First-principles data

crystal	symmetry	system	functional	remark	result	measured
Cl1 Hg2 O1	P-1	-	HSE	-	calculated width of the largest electronic gap close to EF 2.781 eV; calculated energy gap between occupied and unoccupied states 2.781 eV	-
C8 Si7 Ti1	Cm	V_C (q = 0) defect (site 4 of 8), calculated in a cell of 32 atoms	HSE	-	calculated width of the largest electronic gap close to EF 1.324 eV; calculated energy gap between occupied and unoccupied states 0.000 eV	-
In4Ga2P5As	Pm	neutral P vacancy (site 5 of 5), 24-atom cell	r²SCAN	-	calculated width of the largest electronic gap close to EF 0.361 eV; calculated energy gap between occupied and unoccupied states 0.000 eV	-
PrC3O6H3	R3m	V_O (q = 0) defect (2-fold site), calculated in a cell of 26 atoms	HSE12s	doubtful	calculated width of the largest electronic gap close to EF 3.604 eV	-
MgZn7O8	C2/m	Ni substituting for Zn (site 1 of 4), 1 in 21	HSE12s	-	calculated width of the largest electronic gap close to EF 3.495 eV; calculated energy gap between occupied and unoccupied states 3.495 eV; total spin magnetic moment of the cell 2 μ_B; maximum local spin moment 1.765 μ_B	-
Al1 As1 Ga5 Sb5	P3m1	-	revPBE0	-	calculated width of the largest electronic gap close to EF 0.338 eV; calculated energy gap between occupied and unoccupied states 0.338 eV	-
Cs6 Fe2 O5	Cm	Rb_Cs defect (18-fold site), 1 in every 12 substituted	HISS	-	calculated width of the largest electronic gap close to EF 3.334 eV; calculated energy gap between occupied and unoccupied states 3.334 eV; total spin magnetic moment of the cell 0.000 μ_B; maximum local spin moment 3.397 μ_B	-
Sb4S3SeTe2	Cm	Bi substituting for Sb (next to 6 Te), 1 in 12	optB88-vdW	-	calculated width of the largest electronic gap close to EF 0.248 eV; calculated energy gap between occupied and unoccupied states 0.248 eV	-
CaNiPt3O8	R-3m	neutral Ca-on-Pt antisite, 26-atom cell	r2SCANh	-	calculated width of the largest electronic gap close to EF 1.017 eV; calculated energy gap between occupied and unoccupied states 0.373 eV; total spin magnetic moment of the cell 4 μ_B; maximum local spin moment 1.749 μ_B	-
Cs1 Cu3 K2 Sb2	R-3m	-	mBEEF	-	calculated width of the largest electronic gap close to EF 1.394 eV; calculated energy gap between occupied and unoccupied states 1.394 eV	-
Al6 Ca4 O13	I-43m	-	HSE	-	calculated width of the largest electronic gap close to EF 5.559 eV; calculated energy gap between occupied and unoccupied states 5.559 eV	-
F4 La2 S2 Sr1	I4/mmm	Bi_S defect, 1 in every 8 substituted	DD-r2SCANH	-	calculated width of the largest electronic gap close to EF 1.808 eV; calculated energy gap between occupied and unoccupied states 1.808 eV; total spin magnetic moment of the cell 1 μ_B; maximum local spin moment 0.450 μ_B	-
Ba1 O8 Si2 U1	Cmcm	-	HSE	-	calculated width of the largest electronic gap close to EF 4.654 eV; calculated energy gap between occupied and unoccupied states 4.654 eV	-
Cd1 Mg1 O6 Zn4	P3	Ga_Zn defect (site 1 of 2), 1 in every 12 substituted	HSE	-	calculated width of the largest electronic gap close to EF 2.314 eV; calculated energy gap between occupied and unoccupied states 0.000 eV	-
Ba1 F5 Y1	C2/c	-	HLE17	-	calculated width of the largest electronic gap close to EF 8.525 eV; calculated energy gap between occupied and unoccupied states 8.525 eV	-
Cr5 Cs1 S8	C2/m	-	HSE	not the ground state	calculated width of the largest electronic gap close to EF 1.685 eV; calculated energy gap between occupied and unoccupied states 1.685 eV; maximum local spin moment 3.000 μ_B	-
Ga6PAs4Sb	Pmm2	Si substituting for As (site 3 of 4), 1 in 8	PBEsol+D3(BJ)	-	calculated width of the largest electronic gap close to EF 0.406 eV; calculated energy gap between occupied and unoccupied states 0.000 eV	-
In4AlP4As	I-4m2	-	optB86b-vdW	-	calculated width of the largest electronic gap close to EF 0.647 eV; calculated energy gap between occupied and unoccupied states 0.647 eV	-
Cu2 S4 Si1 Zn1	Pmn2_1	Ti_Si defect, 1 in every 4 substituted	GW (G₀W₀@r2SCAN)	-	calculated width of the largest electronic gap close to EF 2.115 eV; calculated energy gap between occupied and unoccupied states 2.115 eV	undoped Cu2 S4 Si1 Zn1 (orthorhombic, wurtzite-derived, Pmn21): band gap = 3.04 eV
In3Ga2As2Sb3	C2	-	HSE	-	calculated width of the largest electronic gap close to EF 0.227 eV; calculated energy gap between occupied and unoccupied states 0.227 eV	-
Ag2 Ge1 Pb1 S4	Ama2	Ag_Ge (q = 0) defect, calculated in a cell of 32 atoms	HSE	-	calculated width of the largest electronic gap close to EF 1.755 eV; calculated energy gap between occupied and unoccupied states 0.000 eV	undoped Ag2 Ge1 Pb1 S4 (orthorhombic, Ama2): band gap = 1.68 eV
H4 I1 P1	P4/nmm	Sb_P defect, 1 in every 8 substituted	revTPSS	-	calculated width of the largest electronic gap close to EF 4.031 eV; calculated energy gap between occupied and unoccupied states 4.031 eV	-
Sc1 Se2	-	Y_Sc defect in a sheet, 1 in every 12 substituted	HSE	-	calculated width of the largest electronic gap close to EF 2.654 eV; calculated energy gap between occupied and unoccupied states 2.654 eV	-
Fe1 Hf2 Pt1 Sb2	I-42d	-	DD-r2SCANH	-	calculated width of the largest electronic gap close to EF 1.576 eV; calculated energy gap between occupied and unoccupied states 1.576 eV	-
In3Ga2Al3As8	Cm	Cd substituting for Ga (site 1 of 2), 1 in 6	HSE	-	calculated width of the largest electronic gap close to EF 0.988 eV; calculated energy gap between occupied and unoccupied states 0.000 eV	-
InGaPSb	P-4m2	As substituting for Sb (next to 4 Ga), 1 in 8	HSE	-	calculated width of the largest electronic gap close to EF 0.465 eV; calculated energy gap between occupied and unoccupied states 0.465 eV	-
As4 Ga1 In3	Amm2	-	HISS	-	calculated width of the largest electronic gap close to EF 0.924 eV; calculated energy gap between occupied and unoccupied states 0.924 eV	In0.75Ga0.25As (alloy, F-43m): band gap = 0.57 eV (12 K, band-to-band photoluminescence peak)
Al2 In2 N5 Sc1	Cm	In_Al (q = 0) defect (site 2 of 2), calculated in a cell of 30 atoms	MS2	-	calculated width of the largest electronic gap close to EF 2.058 eV; calculated energy gap between occupied and unoccupied states 2.058 eV	-
chalcopyrite ZnGeAs2	I-42d	Be substituting for Zn, 1 in 8	HSEsol	-	calculated width of the largest electronic gap close to EF 1.095 eV; calculated energy gap between occupied and unoccupied states 1.095 eV	undoped ZnGeAs2 (I-42d): band gap = 1.15 eV
Pb5Sn2Se7	C2/m	-	HSE	-	calculated width of the largest electronic gap close to EF 0.321 eV; calculated energy gap between occupied and unoccupied states 0.321 eV	-
Cd2 Se1 Te3 Zn2	P-4m2	Au_Cd defect, 1 in every 8 substituted	WC	-	calculated width of the largest electronic gap close to EF 0.304 eV; calculated energy gap between occupied and unoccupied states 0.000 eV	-
rock-salt MgSe	Fm-3m	Cd substituting for Mg, 1 in 27	RS-DDH	-	calculated width of the largest electronic gap close to EF 2.925 eV; calculated energy gap between occupied and unoccupied states 2.925 eV	undoped MgSe (zinc blende, F-43m): band gap = 4.05 eV (300 K)